We ran vdW-DF2 on Cl4KPdRb [No. 47] (remark: doubtful) and found that its hole conductivity effective mass (directional harmonic mean) is 3.006 m₀.

We ran PBEsol on α-Sr2VO4 [I4/mmm] (+2% biaxial strain in the (001) plane) and found that its volume per atom is 13.1 Å3/atom. Measurements on unstrained Sr2VO4 (I4/mmm) find a volume of 13.22 Å³/atom (diffraction).

We ran HSE06 on CdPbS2 [P4/mmm] (remark: without LO-TO splitting) and found that its highest phonon wavenumber at q = 0 (without LO–TO splitting) is 172 1/cm.

We ran PET-OMat-S (machine-learned potential) on Al3N2P [No. 44] (-0.8% biaxial strain in the (001) plane) and found that its volume per atom is 13.2 Å3/atom.